DFT results

## Gd2CN2O2 in P-3m1
revPBE0 results
magnetic moment: 2.0 μB/atom

## LaYO3 in Imma
HSE06 results
theoretical Eg^dir: 5.272 eV
harmonic average of the effective mass of holes over crystal directions: 1.126 m₀

## La5Ga2Sn in I4/mcm
r2SCAN results
formation energy: -0.7 eV atom⁻¹

## Li2Ta2SeTe3 in P3m1, at 1 GPa
r2SCAN results
harmonic average of the effective mass of holes over crystal directions: 0.723 m₀

## SiO2 in I41/amd
r2SCAN results
theoretical Eg^dir: 7.941 eV
observed: SiO2 (P42/mnm): optical gap = 8.75 eV (single crystal, 290 K, optical absorption threshold)

## AlGaP2Te4Se4 in P1, +1% uniaxial strain along [100], other dimensions held
PBEsol results
electron effective mass m*: 0.62 m₀

## IrAlO4 in I4_1md, +2% uniaxial strain along [110]
LDA results
theoretical bandgap energy: 0.0 eV

## YLuLa2O6 in P-3m1
SG4 results
bulk modulus: 108 GPa